DFT results

Crystal & Symmetry & observed & Theory & Remark & Volume [Å3/atom] \\
\hline
CrIrNi & P21/m & - & DFT-PBEsol & - & 11.9 \\
MnV2WO8 & Cmmm & - & DFT-PBEsol & - & 10.1 \\
B20 RuGe & - & - & DFT (r2SCAN) & - & 14.3 \\
Al$_{3}$Y$_{2}$Si$_{2}$ & C2/m, #12 & volume = 19.11 Å³/atom (293 K, diffraction) & PET-MAD-S 1.6 (machine-learned potential) & - & 19.1 \\
PbIn$_{3}$Ru$_{2}$ & Fmmm, #69 & - & GAM & - & 23.0 \\
TiVRh2 & P4/mmm & - & DFT-PBEsol & - & 13.9 \\
Hg$_{3}$Mg$_{2}$S$_{4}$Se & I$\bar{4}$m2, #119 & - & PET-OMAD-S+D3(BJ) (machine-learned potential) & - & 24.1 \\
PdPt3Si4 & Pm & - & MACE-MPA-0 (machine-learned potential) & - & 15.1 \\
NiFe$_{3}$Mn$_{8}$As$_{4}$ & P$\bar{4}$3m, #215 & - & PET-OMat-S (machine-learned potential) & - & 11.9 \\
MoV & Pmmn, #59 & - & PET-OMat-S (machine-learned potential) & - & 14.6 \\
FeCrNbTa & P4mm, #99 & - & DFT-PBEsol & - & 14.0 \\
ScPtAl & Pnma & - & SevenNet-l3i5 (machine-learned potential) & - & 17.8 \\
hexagonal tungsten carbide & P$\bar{6}$m2, #187 & volume = 10.32 Å³/atom (diffraction) & DFT-PBEsol & - & 10.3 \\
In$_{4}$AuIrSr$_{2}$ & Amm2, #38 & - & DFT-PBEsol & - & 24.2 \\
V (vanadium) & Im$\bar{3}$m, #229 & volume = 13.85 Å³/atom (300 K, diffraction) & DFT-PBEsol & - & 12.9 \\
YCuS2 & P3m1 & YCuS2 (Pnma): volume = 21.06 Å³/atom (diffraction) & DFT (r2SCAN) & - & 20.2 \\
CsNa5Bi2 & P3m1 & - & hybrid DFT (HSE06) & - & 37.5 \\
Ga$_{5}$Sb$_{3}$Se$_{3}$ & Pmm2, #25 & - & DFT-PBEsol & - & 27.7 \\
CdSbSe2I & C2/m & - & DFT (r2SCAN) & - & 29.7 \\
AuNbHf & P4/nmm, #129 & - & DFT-PBEsol & - & 18.3 \\
Cd2SnS2Se & P3m1 & - & DFT (r2SCAN) & - & 22.6 \\
Ni$_{5}$Co & P4/mmm, #123 & - & DFT-PBEsol & - & 10.4 \\
Sn4Ge4SeSTe6 & Cm & - & rev-vdW-DF2 & - & 28.5 \\
Ga3NAsSb & Imm2 & - & r²SCAN+SOC & - & 20.1 \\
MoTa$_{2}$Ge$_{2}$Si$_{4}$ & C2, #5 & - & DFT (r2SCAN) & - & 14.6 \\
Au$_{4}$PtCr$_{3}$ & Cmmm, #65 & - & hybrid DFT (HSE06) & not the ground state & 16.9 \\
Sc$_{3}$SeS$_{2}$ & Immm, #71 & - & r²SCAN+SOC & - & 18.6 \\
Pd$_{3}$W & Pmmn, #59 & - & DFT (r2SCAN) & - & 14.8 \\
PtPd3Ni4 & I4/mmm & - & SevenNet-l3i5 (machine-learned potential) & - & 13.4 \\
ZnBeS$_{2}$ & Pmn2$_{1}$, #31 & - & PET-MAD-S 1.6 (machine-learned potential) & - & 16.9 \\
Ni5Cu4 & I4/mmm & - & MACE-MPA-0 (machine-learned potential) & - & 11.4 \\
orthorhombic silver gallium sulfide & - & AgGaS2 (I-42d): volume = 21.30 Å³/atom (diffraction) & hybrid DFT (HSE06) & - & 21.9 \\